First-principles data

When ZnIrTi (space group P$\bar{3}$m1) is calculated with r2SCAN meta-GGA, the calculated bandgap is 0.0 eV.
When PdCo$_{2}$S$_{4}$ (space group R3m) is calculated with GGA-PBEsol, the calculated bandgap is 0.0 eV.
We ran r²SCAN+rVV10 on Fe2CH4S3 (space group Cmcm) and found that its calculated bandgap is 0.7 eV.
We ran HSE06+D3 on TiW2O7 (space group P-1) and found that its calculated bandgap is 0.1 eV.
When alpha-argentic fluoride is calculated with HSE06 hybrid DFT, the calculated bandgap is 2.6 eV. Measurements on AgF2 (Pbca) find a band gap of 2.2 eV (alpha-AgF2, ceramic, spectroscopic ellipsometry).
When dibismuth tritelluride (Bi$_{2}$Te$_{3}$) (space group C2/m) (without spin polarization) is calculated with r²SCAN+rVV10, the calculated bandgap is 0.8 eV. In the lab, Bi2Te3 (rhombohedral) shows a band gap of 0.15 eV (approximate).
We ran HSE06 hybrid DFT on niobium monoboride (NbB) (space group I4$_{1}$/amd) and found that its calculated bandgap is 0.0 eV. Experiment gives NbB (Cmcm) a band gap of 0 eV (a metal, no gap).
When Co$_{2}$Cu$_{3}$Sr$_{2}$N$_{3}$ (space group P4mm) is calculated with r2SCAN meta-GGA, the calculated bandgap is 0.1 eV.